rVV10 gives InAlSe3 (space group C2/m) (at 3 GPa) (remark: without LO-TO splitting) a highest phonon wavenumber at q = 0 (without LO–TO splitting) of 378 1/cm. When MoSSe (Janus 2H-type monolayer, P3m1) is measured, the highest zone-centre phonon is 444 cm⁻¹ (monolayer, 10 K, Raman). DFT-PBEsol predicts that MoSSe (space group Pnma) (remark: without LO-TO splitting) has a highest phonon wavenumber at q = 0 (without LO–TO splitting) of 361 1/cm. DFT-PBEsol predicts that TiIrP (space group F-43m) (at 2 GPa) (remark: without LO-TO splitting) has a highest phonon wavenumber at q = 0 (without LO–TO splitting) of 295 1/cm. DFT-PBEsol predicts that Hg3Zn5S5Se3 (space group P3m1) (-1.2% biaxial strain in the (0001) plane) (remark: without LO-TO splitting) has a highest phonon wavenumber at q = 0 (without LO–TO splitting) of 327 1/cm. MACE-MPA-0 (machine-learned potential) predicts that Co5MnNi2 (space group I4/mmm) (lattice fixed to that of MnCo5Pt2) (remark: without LO-TO splitting) has a highest phonon wavenumber at q = 0 (without LO–TO splitting) of 203 1/cm. In the lab, CO2 (alpha-CO2 (cubic), Pa-3) shows a highest zone-centre phonon of 2344 cm⁻¹ (film, 65 K, infrared transmission spectroscopy). r²SCAN+D3(BJ) gives CO2 (space group P42/mnm) (at 6 GPa) (remark: without LO-TO splitting) a highest phonon wavenumber at q = 0 (without LO–TO splitting) of 2384 1/cm. hybrid DFT (HSE06) predicts that MgTi2W (space group P4/mmm) (remark: without LO-TO splitting) has a highest phonon wavenumber at q = 0 (without LO–TO splitting) of 303 1/cm. hybrid DFT (HSE06) predicts that F4La2S2Sr (space group I4/mmm) (+1% (001) biaxial strain) (remark: without LO-TO splitting) has a highest phonon wavenumber at q = 0 (without LO–TO splitting) of 374 1/cm.